| Formula | Symmetry | Case | Theory | Remark | Result | experimental value |
|---|---|---|---|---|---|---|
| Sc2SiSe | I41/amd | temperature: 300, grain: 20 | Boltzmann equation in r2SCAN+rVV10 | without scattering by electrons; metallic, and in good metals electrons carry most of the heat; the lattice part leaves out scattering by electrons, so may be too high | direction-averaged lattice contribution to the thermal conductivity at 300 K from Boltzmann transport theory at the r2SCAN level 23.79 W/m·K; worst-direction phonon thermal conductivity k$_{ph}$ at 300 K (Boltzmann transport, r2SCAN) 18.37 W/m·K; lattice thermal conductivity anisotropy ratio κ$_{max}$/κ$_{min}$ at 300 K (BTE, r2SCAN) 1.44; orientationally averaged lattice contribution to the thermal conductivity for a crystallite size of 20 nm at 300 K (vdW-corrected r2SCAN) 8.15 W/m·K | - |
| magnesium hafnate | No. 148 | temperature: 300 | Boltzmann equation in r2SCAN | - | direction-averaged lattice contribution to the thermal conductivity at 300 K from Boltzmann transport theory at the r2SCAN level 9.39 W/m·K; worst-direction phonon thermal conductivity k$_{ph}$ at 300 K (Boltzmann transport, r2SCAN) 9.33 W/m·K; lattice thermal conductivity anisotropy ratio κ$_{max}$/κ$_{min}$ at 300 K (BTE, r2SCAN) 1.02; mean fractional phonon linewidth ⟨Γ/ω⟩ at T = 300 K from r²SCAN 1.7 %; coherence fraction κ$_{C}$/(κ$_{P}$ + κ$_{C}$) at 300 K from r2SCAN BTE calculations 3.33 % | - |
| LaSnO | R-3m | temperature: 300 | Boltzmann equation in r2SCAN | - | direction-averaged lattice contribution to the thermal conductivity at 300 K from Boltzmann transport theory at the r2SCAN level 3.57 W/m·K; worst-direction phonon thermal conductivity k$_{ph}$ at 300 K (Boltzmann transport, r2SCAN) 3.42 W/m·K; lattice thermal conductivity anisotropy ratio κ$_{max}$/κ$_{min}$ at 300 K (BTE, r2SCAN) 1.13; mean fractional phonon linewidth ⟨Γ/ω⟩ at T = 300 K from r²SCAN 4.1 %; wave-like tunneling fraction of the lattice thermal conductivity at 300 K calculated with r2SCAN 4.18 % | - |
| In3 N2 Sc7 | No. 139 | temperature: 300, grain: 20 | Boltzmann equation in r2SCAN | without scattering by electrons; metallic, and in good metals electrons carry most of the heat; the lattice part leaves out scattering by electrons, so may be too high | direction-averaged lattice contribution to the thermal conductivity at 300 K from Boltzmann transport theory at the r2SCAN level 8.55 W/m·K; worst-direction phonon thermal conductivity k$_{ph}$ at 300 K (Boltzmann transport, r2SCAN) 2.94 W/m·K; lattice thermal conductivity anisotropy ratio κ$_{max}$/κ$_{min}$ at 300 K (BTE, r2SCAN) 3.86; r²SCAN κ$_{l}$,avg at T = 300 K and grain size d = 20 nm 2.96 W/m·K | - |
| Cu2 S2 Si1 Te2 Zn1 | No. 1 | temperature: 300 | Boltzmann equation in r2SCAN+rVV10 | - | direction-averaged lattice contribution to the thermal conductivity at 300 K from Boltzmann transport theory at the r2SCAN level 6.11 W/m·K; minimum over directions of the lattice thermal conductivity (LTC) at 300 K using r²SCAN with a dispersion correction 5.67 W/m·K; lattice thermal conductivity anisotropy κ$_{max}$/κ$_{min}$ at 300 K (dispersion-corrected r2SCAN) 1.15; mean relative phonon linewidth at 300 K (dispersion-corrected r2SCAN) 2.1 %; coherence fraction κ$_{C}$/(κ$_{P}$ + κ$_{C}$) at 300 K from r2SCAN BTE calculations 1.17 % | - |
| In1 Mo1 O3 | No. 2 | temperature: 300 | Boltzmann equation in r2SCAN | without scattering by spins | direction-averaged lattice contribution to the thermal conductivity at 300 K from Boltzmann transport theory at the r2SCAN level 3.37 W/m·K; worst-direction phonon thermal conductivity k$_{ph}$ at 300 K (Boltzmann transport, r2SCAN) 2.46 W/m·K; lattice thermal conductivity anisotropy ratio κ$_{max}$/κ$_{min}$ at 300 K (BTE, r2SCAN) 1.63 | - |
| LiLaCl4 | I41/a | temperature: 300 | Boltzmann equation in r2SCAN+rVV10 | - | direction-averaged lattice contribution to the thermal conductivity at 300 K from Boltzmann transport theory at the r2SCAN level 1.49 W/m·K; minimum over directions of the lattice thermal conductivity (LTC) at 300 K using r²SCAN with a dispersion correction 1.37 W/m·K; lattice thermal conductivity anisotropy κ$_{max}$/κ$_{min}$ at 300 K (dispersion-corrected r2SCAN) 1.26; mean relative phonon linewidth at 300 K (dispersion-corrected r2SCAN) 3.9 %; coherence fraction κ$_{C}$/(κ$_{P}$ + κ$_{C}$) at 300 K from r2SCAN BTE calculations 15.00 % | - |
| Zn2GaO2N | Cmc21 | temperature: 300 | Boltzmann equation in r2SCAN | - | direction-averaged lattice contribution to the thermal conductivity at 300 K from Boltzmann transport theory at the r2SCAN level 36.18 W/m·K; worst-direction phonon thermal conductivity k$_{ph}$ at 300 K (Boltzmann transport, r2SCAN) 26.55 W/m·K; lattice thermal conductivity anisotropy ratio κ$_{max}$/κ$_{min}$ at 300 K (BTE, r2SCAN) 1.56; average relative linewidth ⟨Γ/ω⟩ at 300 K from the r2SCAN phonon Boltzmann equation 0.78 %; coherence fraction κ$_{C}$/(κ$_{P}$ + κ$_{C}$) at 300 K from r2SCAN BTE calculations 0.76 % | - |
| Ba1 Ga2 Se4 | No. 1 | temperature: 300 | Boltzmann equation in r2SCAN | - | direction-averaged lattice contribution to the thermal conductivity at 300 K from Boltzmann transport theory at the r2SCAN level 1.26 W/m·K; lattice thermal conductivity along the least conductive direction at 300 K (r2SCAN) 0.73 W/m·K; lattice thermal conductivity anisotropy κ$_{max}$/κ$_{min}$ at 300 K (r2SCAN) 2.23; mean fractional phonon linewidth ⟨Γ/ω⟩ at T = 300 K from r²SCAN 1.8 %; coherence fraction κ$_{C}$/(κ$_{P}$ + κ$_{C}$) at 300 K from r2SCAN BTE calculations 8.69 % | - |
| Se1 Si2 | No. 18 | temperature: 300 | Boltzmann equation in r2SCAN+rVV10 | - | direction-averaged lattice contribution to the thermal conductivity at 300 K from Boltzmann transport theory at the r2SCAN level 12.11 W/m·K; worst-direction phonon thermal conductivity k$_{ph}$ at 300 K (Boltzmann transport, r2SCAN) 2.21 W/m·K; lattice thermal conductivity anisotropy κ$_{max}$/κ$_{min}$ at 300 K (dispersion-corrected r2SCAN) 9.9; mean relative phonon linewidth at 300 K (dispersion-corrected r2SCAN) 0.8 %; coherence fraction κ$_{C}$/(κ$_{P}$ + κ$_{C}$) at 300 K from r2SCAN BTE calculations 0.51 % | - |
| Mg1 Se3 Zn2 | No. 36 | temperature: 300 | Boltzmann equation in r2SCAN | - | direction-averaged lattice contribution to the thermal conductivity at 300 K from Boltzmann transport theory at the r2SCAN level 11.70 W/m·K; worst-direction phonon thermal conductivity k$_{ph}$ at 300 K (Boltzmann transport, r2SCAN) 10.46 W/m·K; lattice thermal conductivity anisotropy ratio κ$_{max}$/κ$_{min}$ at 300 K (BTE, r2SCAN) 1.22; average relative linewidth ⟨Γ/ω⟩ at 300 K from the r2SCAN phonon Boltzmann equation 0.90 %; coherence fraction κ$_{C}$/(κ$_{P}$ + κ$_{C}$) at 300 K from r2SCAN BTE calculations 1.03 % | Mg1 Se3 Zn2 (alloy, P63mc): thermal conductivity 2.287 W/(m K) (295 K, photopyroelectric calorimetry) |
| Ga1 O3 Si1 | No. 162 | temperature: 300, grain: 50 | Boltzmann equation in r2SCAN | - | direction-averaged lattice contribution to the thermal conductivity at 300 K from Boltzmann transport theory at the r2SCAN level 42.87 W/m·K; worst-direction phonon thermal conductivity k$_{ph}$ at 300 K (Boltzmann transport, r2SCAN) 29.66 W/m·K; lattice thermal conductivity anisotropy ratio κ$_{max}$/κ$_{min}$ at 300 K (BTE, r2SCAN) 1.67; average relative linewidth ⟨Γ/ω⟩ at 300 K from the r2SCAN phonon Boltzmann equation 0.72 %; coherence fraction κ$_{C}$/(κ$_{P}$ + κ$_{C}$) at 300 K from r2SCAN BTE calculations 1.02 %; isotropically averaged lattice contribution to the thermal conductivity at 300 K for a crystallite size of 50 nm (Boltzmann equation, r2SCAN functional) 10.38 W/m·K | - |